{"compound": "rhombohedral ruthenium diboride (RuB₂)", "space_group": "R3̄m", "method": "DFT (r2SCAN)", "K0 [GPa]": 309, "experimental value": "RuB2 (Pmmn): bulk modulus 281 GPa (X-ray diffraction under pressure)"}
{"compound": "lithium-intercalated graphite (LiC₆)", "method": "DFT (r2SCAN)", "K0 [GPa]": 161}
{"compound": "monoclinic KCu₂H₃P₂O₈F₂", "space_group": "C2/m", "method": "DFT (r2SCAN)", "K0 [GPa]": 47}
{"compound": "Pt3Rh6Se16", "space_group": "P3m1", "method": "r²SCAN+rVV10", "K0 [GPa]": 72}
{"compound": "orthorhombic Y₃TaN₄", "space_group": "Cmmm", "method": "DFT (r2SCAN)", "K0 [GPa]": 209}
{"compound": "monoclinic BiAsO₃", "space_group": "P2₁/c", "method": "r²SCAN+D4", "K0 [GPa]": 31}
{"compound": "Y8MgCd3Se16", "space_group": "P-4m2", "method": "r²SCAN+rVV10", "K0 [GPa]": 59}
{"compound": "trigonal KTi₃N₄", "space_group": "P3m1", "method": "DFT (r2SCAN)", "K0 [GPa]": 179}